AuZn5 [P-62m]
functional: HSE06
lowest q = 0 optical phonon frequency ν_opt (minus sign if imaginary): 86.25 1/cm

scandium oxide bromide (ScOBr) [C2/m]
functional: HSE06+D3(BJ)
cell volume per atom: 19.0 A^3/atom
experiment: ScOBr (Pmmn): volume 20.36 Å³/atom (293 K, diffraction)